At the DFT (LDA) level, tetragonal Ru₃GeSi₂(110) surface (space group P4/mmm) (6.2-Å-thick slab) shows a computed band gap of 0.00 eV. According to hybrid DFT (HSE06), monoclinic AcHO₂(100) surface (space group P2₁/m) (4.3-Å-thick slab) has a computed band gap of 4.20 eV. At the TM level, tetragonal WNb(001) surface (space group P4/nmm) (6.5-Å-thick slab) shows a computed band gap of 0.00 eV. According to HSE12, tetragonal CuNi₂Ti(110) surface (space group P4/mmm) (8.6-Å-thick slab) has a computed band gap of 0.00 eV. According to hybrid DFT (HSE06), a slab model of the (0001) surface of Mo₃BaTe₃ (t ≈ 11 Å, outermost Ba atoms replaced with Ca) has a computed band gap of 0.00 eV. At the hybrid DFT (HSE06) level, a slab model of the (112̄0) surface of Al₅NiCo₂Ru₂ (approximately 8 Å thick, indexed in the ordered unit cell, with Ga on the outermost Al sites) shows a computed band gap of 0.00 eV. At the BEEF-vdW level, tetragonal Hf₃Si₂ (space group P4/mbm) shows a computed band gap of 0.00 eV. According to DFT (r2SCAN), orthorhombic PtKRbTe₂(100) surface (space group Imm2) (4.0-Å-thick slab) has a computed band gap of 0.00 eV. At the GW (G0W0@HSE06) level, rhombohedral MgCN₂ (magnesium cyanamide) (space group R3̄m) shows a computed band gap of 6.68 eV. According to hybrid DFT (HSE06), tetragonal GaRh₂CaGe(100) surface (space group P4/nmm) (8.3-Å-thick slab) has a computed band gap of 0.00 eV. At the HSE06+D3(BJ) level, a sheet of In3GaSe4 (space group Cm) (1 layer) shows a computed band gap of 2.38 eV. At the optPBE-vdW level, orthorhombic TaYN₂O(100) surface (space group Pnma) (11.4-Å-thick slab) shows a computed band gap of 2.14 eV. In the lab, bulk TaYN2O (alloy, Pnma) shows a band gap of 2.1 eV (diffuse reflectance).